Simulation summary

compound & space group & system & functional & result & measured \\
\hline
AlN & - & (0001) plane strained biaxially by -2% & GGA-PBEsol & mean atomic volume 10.2 A^3/atom & unstrained AlN (P63mc): volume 10.43 Å³/atom (diffraction) \\
CaF2-type CoSi2 & - & external pressure of 15 GPa & LDA (VWN) & average DOS within approximately ±0.2 eV of the Fermi level 0.313 states/eV per atom; Fermi velocity averaged over the Fermi surface 7.937 10⁵ m/s & - \\
Ga2Cu & P-3m1 & - & WC & average DOS within approximately ±0.2 eV of the Fermi level 0.267 states/eV per atom; Fermi velocity averaged over the Fermi surface 10.82 10⁵ m/s & - \\
Ti2RuAl & P4/mmm & on the lattice of Ti2RuCu & GGA-PBEsol & elastic modulus C13 180.3 GPa; elastic modulus C33 239.3 GPa; elastic modulus C44 95.33 GPa; intraband plasma frequency ω_p (isotropic average) 3.782 eV; ω_p (basal plane) 4.099 eV; ħω_p,c 3.053 eV & - \\
TaRuRhAl & P4mm, no. 99 & - & GGA-PBEsol & (ρλ)_avg over directions 10.10 10⁻¹⁶ Ω m²; ρλ figure of merit for basal-plane transport 10.84 10⁻¹⁶ Ω m²; ρλ along the c-axis 8.897 10⁻¹⁶ Ω m²; Poisson's ratio (Hill) 0.322; polycrystalline longitudinal sound velocity 5.512 km s⁻¹; polycrystalline transverse sound velocity 2.826 km s⁻¹ & - \\
ordered Sc0.5Al0.5N & R3m, no. 160 & - & PET-OMat-S (machine-learned potential) & E_f -1.44 eV per atom & - \\
cubic CsCdCl3 & - & - & PBEsol+D3 & E_f -1.67 eV per atom & CsCdCl3 (6-layer polytype, P63/mmc): formation enthalpy -873 kJ/mol, or -1.81 eV/atom (powder, 298.1 K, solution calorimetry) \\
PdAuGaSb & P3m1, no. 156 & - & PET-OMAD-S (machine-learned potential) & K_0 106 GPa & - \\